First-principles data

Q: What does rev-vdW-DF2 give for ZnSnSeTe (P-6m2, No. 187)?
A: The theoretical minimum direct band gap is 0.389 eV.

Q: What does RPBE+D3(BJ) give for AlBNP (P-6m2, No. 187) ((0001) biaxial strain, ε = -0.75%)?
A: The theoretical minimum direct band gap is 0.871 eV.

Q: What does PET-MAD-S 1.6 (machine-learned potential) give for HfN (P6₃/mmc, No. 194) (-0.8% axial strain in the [0001] direction) (remark: without LO-TO splitting)?
A: The highest-frequency Γ mode without LO–TO splitting is 644 cm-1.

Q: What does r2SCAN meta-GGA give for ordered W₀.₅Mo₀.₅N (P-3m1, No. 164) (pressure: 8 GPa)?
A: The volume is 10 Å³ per atom.

Q: What does PBE0@PBE give for ordered Cd₀.₅Zn₀.₅Se (Cm, No. 8)?
A: The theoretical minimum direct band gap is 2.403 eV.
When Cd0.5Zn0.5Se (alloy, F-43m) is measured, the band gap is 2.1 eV (experimental value quoted from Adachi's 2009 compilation).

Task: estimate the DFT (PBE) result for Ba₃SnTi₂O₉ (P4/mmm, No. 123).
Answer: electron effective mass 0.67 m_0

Task: estimate the HSE06 hybrid DFT result for an atomically thin sheet of SnSSe (remark: doubtful).
Answer: electron affinity 5.0 eV

Q: What does DFT (PBE) give for CdI2-type FeI₂?
A: The theoretical E_g is 0.0 eV.

Q: What does MS2 give for HfV (P-6m2)?
A: The net spin moment is 0.6 Bohr magnetons per atom.

Task: estimate the r2SCAN meta-GGA result for Mg₂AuGe (F-43m, No. 216).
Answer: density of states within about 0.2 eV of the Fermi energy 0.490 states/eV per atom and Fermi-surface average of v_F 8.371 10⁵ m/s

Q: What does DFT (PBEsol) give for beta-Si₃N₄ (P6₃/m, No. 176) ((0001) biaxial strain, ε = +1%) (remark: doubtful)?
A: The electron effective mass is 0.71 m_0.
Experimentally, Si3N4 (amorphous) has an electron mass of 0.5 m_e (film, approximate value).

Task: estimate the PBE+U result for Na₂Ni₂Zn₄O₇ (P4₂/mnm, No. 136).
Answer: net spin moment 0.0 Bohr magnetons per atom

Q: What does HSE06@PBE give for ordered AlAs₀.₅Sb₀.₅ (C222, No. 21) (-4.5% axial strain in the [100] direction)?
A: The theoretical minimum direct band gap is 1.655 eV.

Task: estimate the optB88-vdW result for an atomically thin sheet of ZrTiSn₂S₈ (remark: doubtful: the gap is so narrow that the bands may be crossed or inverted).
Answer: theoretical E_g 0.1 eV

Q: What does DFT (PBE) give for TaNb3O8 (Pmmm) (+1% biaxial strain in the (010) plane)?
A: The density of states within about 0.4 eV of the Fermi energy is 0.485 states/eV per atom, the strain energy per atom is 3.905 meV atom⁻¹ and the mean in-plane stress σ_∥ (positive = tensile) is 5.171 GPa.

Q: What does DFT-LDA give for hexagonal TaB₂ ((0001) biaxial strain, ε = +0.75%)?
A: The theoretical E_g is 0.0 eV.
Experimentally, unstrained TaB2 (P6/mmm) has a band gap of 0 eV (metallic, no gap).

Task: estimate the DFT (PBEsol) result for Y₂HfSiO₇ (Cm, No. 8) (remark: doubtful).
Answer: reciprocal of the direction-averaged inverse hole effective mass 1.640 m_0

Q: What does DFT (PBEsol) give for CSi2O6 (C222)?
A: The theoretical minimum direct band gap is 5.941 eV.

Q: What does DFT (PBEsol) give for cubic BaTiO₃ (+0.5% axial strain in the [110] direction)?
A: The density is 6.133 g/cc, the average nearest-neighbor distance ⟨d_NN⟩ is 2.154 Å, the smallest first-neighbour distance of oxygen is 1.986 Å, the longest O bond length in the first coordination shell is 1.993 Å and the average strain perpendicular to the loading direction is -0.116 %.
Experiment gives unstrained BaTiO3 (cubic, Pm-3m) a density of 6.017 g/cm³ (above 393 K).

Q: What does revTPSS give for Pd₅In₃ (Pbam, No. 55) ((010) biaxial strain, ε = +1%)?
A: The density of states within about 0.4 eV of the Fermi energy is 0.351 states/eV per atom.

Task: estimate the GLLB-SC result for BaGa₂As₂ (P2₁/c, No. 14) (+2.4% biaxial strain parallel to (001), zero out-of-plane strain).
Answer: theoretical minimum direct band gap 2.029 eV

Q: What does r2SCAN meta-GGA give for HfZrSi₂O₈ (C222, No. 21)?
A: The volume is 11 Å³ per atom.

Task: estimate the PBE+D3(BJ) result for GeC (R-3m, No. 166).
Answer: reciprocal of the direction-averaged inverse hole effective mass 0.762 m_0

Q: What does GW (G0W0 from PBE) give for AlB2N3 (Fmm2) (at 3 GPa)?
A: The theoretical E_g is 3.9 eV.